Formula & Symmetry & Case & Method & Remark & Result & expt. \\
\hline
Nb3Ga2 & P4/mbm & - & r²SCAN & - & unit-cell parameter a 6.901 Å; cell length c 3.508 Å & a = 6.922, c = 3.5 Å (diffraction) \\
Cd2ZnTe3 & Cc & - & GGA-PBEsol & - & unit-cell parameter a 7.764 Å; b lattice parameter 13.48 Å; cell length c 7.751 Å; theoretical density 5.837 g/cm3; average nearest-neighbour interatomic distance 2.689 Å; β (conventional cell) 109.3 ° & - \\
In4P2AsSb & Pmm2 & - & GGA-PBE & - & unit-cell parameter a 4.367 Å; b lattice parameter 8.757 Å; cell length c 6.186 Å; theoretical density 5.039 g/cm3; average nearest-neighbour interatomic distance 2.647 Å; average bond length from In to its 4 closest atoms 2.681 Å & - \\
ordered In0.5Ga0.5P & R3m & germanium incorporated on the phosphorus sublattice (next to 1 Ga and 3 In), 25% Ge & GGA-PBEsol & - & unit-cell parameter a 3.964 Å; cell length c 40.90 Å; average distance from the impurity site to the 4 nearest atoms 2.587 Å; per-atom volume change ΔV/V_0 2.271 % & - \\
ordered Si0.5Ge0.5PBr & C2 & - & rev-vdW-DF2 & - & unit-cell parameter a 7.481 Å; b lattice parameter 11.41 Å; cell length c 4.992 Å; theoretical density 3.150 g/cm3; average nearest-neighbour interatomic distance 2.225 Å; average bond length from Si to its 2 closest atoms 2.236 Å & - \\
ordered AgAl0.5Ga0.5Te2 & I-4 & silicon incorporated on the aluminum sublattice, 1 in 4 & GGA-PBE & - & unit-cell parameter a 6.449 Å; cell length c 12.21 Å; average distance from the impurity site to the 4 nearest atoms 2.619 Å; per-atom volume change ΔV/V_0 0.522 % & - \\
ScSe & I4/mmm & Br substituting for Se, under -1.6% of biaxial strain in the (001) plane, 1 in 16 & GGA-PBE & - & unit-cell parameter a 3.810 Å; cell length c 5.527 Å; average distance from the impurity site to the 6 nearest atoms 2.902 Å; per-atom volume change ΔV/V_0 0.508 % & - \\
rhombohedral bismuth ferrite & R3c & - & GGA-PBEsol & - & unit-cell parameter a 5.545 Å; cell length c 13.63 Å & a = 5.58, c = 13.874 Å (rhombohedral R3c, powder, XRD Rietveld) \\
Sc4In3N7 & C2/m & Cd substituting for In (site 1 of 2), 1 in 6 & r²SCAN & - & unit-cell parameter a 10.28 Å; b lattice parameter 4.567 Å; cell length c 7.217 Å; average distance from the impurity site to the 6 nearest atoms 2.385 Å; per-atom volume change ΔV/V_0 0.441 % & - \\
Mn3IrN & Pm-3m & - & GGA-PBEsol & doubtful & unit-cell parameter a 3.713 Å & a = 3.913 Å (diffraction) \\
Mg2Zn3S5 & R3m & - & GGA-PBEsol & - & unit-cell parameter a 3.863 Å; cell length c 47.58 Å; theoretical density 3.282 g/cm3; average nearest-neighbour interatomic distance 2.349 Å; min. internuclear distance 2.319 Å & - \\
ordered Mg0.75Cd0.125Zn0.125O & P4/mmm & nitrogen incorporated on the oxygen sublattice (next to 6 Mg), 1 in 16 & GGA-PBEsol & - & unit-cell parameter a 4.318 Å; cell length c 8.626 Å; average distance from the impurity site to the 6 nearest atoms 2.148 Å; per-atom volume change ΔV/V_0 0.232 % & - \\